Computed values

With DFT (r2SCAN), we obtain for rock-salt magnesium selenide (-1% biaxial strain parallel to (001)) a V/N of 20.1 Å^3/atom.

Calculations on Zr$_{4}$GeC$_{2}$As (P-6m2) with DFT (r2SCAN) yield a V/N of 16.5 Å^3/atom.

Calculations on β-indium monoselenide (P6$_{3}$/mmc) (under uniaxial strain of +2% in the [1-100] direction) with r²SCAN+D3(BJ) yield a V/N of 30.0 Å^3/atom.

Calculations on nickel(II) selenide (NiSe) (Fm-3m) with SCAN+rVV10 yield a V/N of 14.9 Å^3/atom. In experiments on NiSe (P63/mmc), the volume is 15.51 Å³/atom (diffraction).

With hybrid DFT (HSE06), we obtain for ZrSc$_{7}$Sb$_{4}$ (zirconium scandium antimonide) (I-42m) a V/N of 23.1 Å^3/atom.

Calculations on SrAg$_{2}$SiS$_{3}$Se (P1) with r²SCAN0+SOC yield a V/N of 22.7 Å^3/atom.

With hybrid DFT (HSE06), we obtain for LaMnSbO6 (P312) (-3% biaxial strain in the (10-10) plane) a V/N of 12.7 Å^3/atom.

With DFT (r2SCAN), we obtain for Rb$_{2}$I$_{2}$BrCl (Cm) a V/N of 43.8 Å^3/atom.